Computed values

MnMo7 (space group P4/mmm), +1.6% biaxial strain in the (100) plane, other dimensions held; DFT-PBEsol; D(E) averaged from about 0.2 eV below to about 0.2 eV above E_F: 0.848 states/eV per atom; spin polarisation of the electronic states near the Fermi level: 32.55 %; maximum site-projected spin moment: 2.137 μB; mean in-plane stress σ_∥ (positive = tensile): 8.435 GPa
Nb5VCoAg (space group Pmm2, No. 25); OFR2; D(E) averaged from about 0.2 eV below to about 0.2 eV above E_F: 1.081 states/eV per atom
PuAs (space group Fm-3m, No. 225); DFT (r2SCAN); D(E) averaged from about 0.2 eV below to about 0.2 eV above E_F: 2.129 states/eV per atom; average v_F: 1.079 10⁵ m/s; spin polarisation of the electronic states near the Fermi level: 99.94 %; maximum site-projected spin moment: 4.798 μB [measured: ordered moment 0.67 μB (for Pu)]
Ta2Al3 (space group Cmcm, No. 63), at p = 20 GPa; optB88-vdW; D(E) averaged from about 0.2 eV below to about 0.2 eV above E_F: 0.525 states/eV per atom
Hf3In (space group P6_3/mmc, No. 194); hybrid DFT (HSE06); D(E) averaged from about 0.2 eV below to about 0.2 eV above E_F: 0.453 states/eV per atom
HfVMo2N2 (space group Amm2, No. 38), in the unit cell of TiVMo2N2; DFT-PBEsol; D(E) averaged from about 0.2 eV below to about 0.2 eV above E_F: 0.583 states/eV per atom
Ti4GaSn (space group P-6m2), +0.5% biaxial strain in the (0001) plane; DFT (r2SCAN); D(E) averaged from about 0.2 eV below to about 0.2 eV above E_F: 0.923 states/eV per atom; energy relative to the unstrained structure: 0.671 meV atom⁻¹; mean in-plane stress σ_∥ (positive = tensile): 1.523 GPa
Cr2B3 (space group Cmcm, No. 63), uniaxial strain ∥ [010]: -1%; DFT-PBEsol; D(E) averaged from about 0.2 eV below to about 0.2 eV above E_F: 0.643 states/eV per atom; energy relative to the unstrained structure: 1.460 meV atom⁻¹; uniaxial stress (+ tensile, − compressive): -5.676 GPa
CrCo5 (space group P4/mmm, No. 123); rev-vdW-DF2+SOC; D(E) averaged from about 0.2 eV below to about 0.2 eV above E_F: 1.411 states/eV per atom; maximum site-projected spin moment: 1.538 μB; magnitude of the largest atomic orbital magnetic moment: 0.067 μB
Ru4Cu (space group I4/m), +5.4% shear strain between [100] and [001]; DFT (LDA); D(E) averaged from about 0.2 eV below to about 0.2 eV above E_F: 1.224 states/eV per atom
HfTa2VC3 (space group R3m), +2% biaxial strain in the (0001) plane; DFT (r2SCAN); D(E) averaged from about 0.2 eV below to about 0.2 eV above E_F: 0.642 states/eV per atom; energy relative to the unstrained structure: 11.42 meV atom⁻¹; mean in-plane stress σ_∥ (positive = tensile): 7.538 GPa
EuCu2Ga2 (space group P4/nmm); HSE12; D(E) averaged from about 0.2 eV below to about 0.2 eV above E_F: 0.392 states/eV per atom; spin polarisation of the electronic states near the Fermi level: -1.95 %; maximum site-projected spin moment: 6.995 μB
Ni3AgCuAl3 (space group Pmm2, No. 25); TM; D(E) averaged from about 0.2 eV below to about 0.2 eV above E_F: 0.470 states/eV per atom
HfZr4Hg (space group P4/mmm), on the lattice of HfZr4Zn; WC; D(E) averaged from about 0.2 eV below to about 0.2 eV above E_F: 1.063 states/eV per atom
Mn8Cr (space group I4/mmm, No. 139); PBEsol+SOC; D(E) averaged from about 0.2 eV below to about 0.2 eV above E_F: 1.806 states/eV per atom; maximum site-projected spin moment: 0.995 μB; magnitude of the largest atomic orbital magnetic moment: 0.005 μB
Rh3Zn2In (space group P4/mmm); DFT (r2SCAN); D(E) averaged from about 0.2 eV below to about 0.2 eV above E_F: 0.373 states/eV per atom; polycrystalline shear modulus in the Voigt-Reuss-Hill approximation: 83.18 GPa; Young's modulus E in the Hill approximation: 217.3 GPa; elastic stiffness constant C11: 262.8 GPa; elastic stiffness constant C12: 145.6 GPa; elastic stiffness constant C13: 147.6 GPa
NiRh2Al3 (space group P-3m1, No. 164); optB88-vdW; D(E) averaged from about 0.2 eV below to about 0.2 eV above E_F: 0.604 states/eV per atom
ZrSeTe (space group P2_1/m, No. 11); r²SCAN+D3(BJ); D(E) averaged from about 0.2 eV below to about 0.2 eV above E_F: 0.086 states/eV per atom; energy relative to the P1 phase: 0.59 meV atom⁻¹
HfTi4MoSi4 (space group P4/m, No. 83); DFT (LDA); D(E) averaged from about 0.2 eV below to about 0.2 eV above E_F: 0.482 states/eV per atom
Ti2ZnN MAX phase; DFT (r2SCAN); D(E) averaged from about 0.2 eV below to about 0.2 eV above E_F: 0.494 states/eV per atom
A15 Ta3Au; LDA (VWN); D(E) averaged from about 0.2 eV below to about 0.2 eV above E_F: 1.395 states/eV per atom
ZrCu6Al (space group P4/mmm, No. 123), in the unit cell of ZrPt6Al; r²SCAN+SOC; D(E) averaged from about 0.2 eV below to about 0.2 eV above E_F: 0.540 states/eV per atom
RuMo4Ni (space group P3m1, No. 156), at p = 7.5 GPa; DFT-PBEsol; D(E) averaged from about 0.2 eV below to about 0.2 eV above E_F: 0.936 states/eV per atom
L10 CoPt (space group P4/mmm), +3.38% shear strain between [100] and [001]; rSCAN; D(E) averaged from about 0.2 eV below to about 0.2 eV above E_F: 0.786 states/eV per atom; average v_F: 4.400 10⁵ m/s; spin polarisation of the electronic states near the Fermi level: -65.52 %; maximum site-projected spin moment: 2.232 μB [measured: CoPt (P4/mmm): ordered moment 1.7 μB (for Co, on a powder)]